Simulation summary

Crystal  Symmetry  System  Method  Remark  Result  lab value
Hg-1223 (HgBa2Ca2Cu3O8)  -  +0.75% equibiaxial strain in (100)  PBEsol  -  unit-cell edge length c 16.08 Å; density ρ 6.101 g/cm^3; mean nearest-neighbour (NN) spacing 2.101 Å; minimum first-shell coordination distance d_min of Ba 2.721 Å; largest Ba–ligand distance in the first coordination shell 2.889 Å; out-of-plane strain normal to (100) -0.467 %  unstrained HgBa2Ca2Cu3O8 (HBCCO-1223, P4/mmm): a = 3.85, c = 15.816 Å (298 K, partly Tl-substituted, excess oxygen, neutron diffraction)
CaMgF4  P4/mmm  +2% equibiaxial strain in (100)  PBE  -  unit-cell edge length c 5.423 Å; density ρ 3.130 g/cm^3; mean nearest-neighbour (NN) spacing 2.251 Å; minimum first-shell coordination distance d_min of Mg 2.214 Å; largest Mg–ligand distance in the first coordination shell 2.268 Å; out-of-plane strain normal to (100) -1.856 %  -
MnO (manganese(II) oxide)  R-3m  -1% axial strain in the [11-20] direction  PBEsol  -  unit-cell edge length c 7.310 Å; density ρ 5.676 g/cm^3; mean nearest-neighbour (NN) spacing 2.176 Å; minimum first-shell coordination distance d_min of Mn 2.176 Å; largest Mn–ligand distance in the first coordination shell 2.195 Å; average strain perpendicular to the loading direction 0.385 %  unstrained MnO (manganosite, cubic, Fm-3m): density = 5.364 g/cm³ (specific gravity); unstrained MnO (rhombohedrally distorted rock salt, R-3m): a = 3.149, c = 7.591 Å (powder, neutron total scattering)
Pb2SSe  R-3m  -1.2% biaxial strain in the (10-10) plane  PBE  -  unit-cell edge length c 20.90 Å; density ρ 7.746 g/cm^3; mean nearest-neighbour (NN) spacing 3.018 Å; minimum first-shell coordination distance d_min of Se 3.079 Å; largest Se–ligand distance in the first coordination shell 3.088 Å; out-of-plane strain normal to (10-10) 1.052 %  -
Na2MnNiO4  I-4m2  -0.8% equibiaxial strain in (100)  PBEsol  -  unit-cell edge length c 8.453 Å; density ρ 4.794 g/cm^3; mean nearest-neighbour (NN) spacing 1.926 Å; minimum first-shell coordination distance d_min of Ni 1.861 Å; largest Ni–ligand distance in the first coordination shell 1.867 Å; out-of-plane strain normal to (100) 0.513 %  -
RhCo3  R-3m  -  PBEsol  doubtful  unit-cell edge length c 24.39 Å  -
rutile vanadium dioxide  -  -0.8% equibiaxial strain in (100)  PBEsol  -  unit-cell edge length c 2.784 Å; density ρ 4.793 g/cm^3; mean nearest-neighbour (NN) spacing 1.902 Å; minimum first-shell coordination distance d_min of O 1.902 Å; largest O–ligand distance in the first coordination shell 1.917 Å; out-of-plane strain normal to (100) 0.968 %  unstrained VO2 (rutile, P42/mnm): a = 4.554, c = 2.856 Å (high-temperature metallic phase); unstrained VO2 (tetragonal, P42/mnm): density = 4.65 g/cm³ (theoretical density)
B3P2As  I-4m2  +0.5% axial strain in the [100] direction  r²SCAN  -  unit-cell edge length c 13.84 Å; density ρ 3.795 g/cm^3; mean nearest-neighbour (NN) spacing 1.988 Å; minimum first-shell coordination distance d_min of As 2.044 Å; largest As–ligand distance in the first coordination shell 2.048 Å; average strain perpendicular to the loading direction -0.056 %  -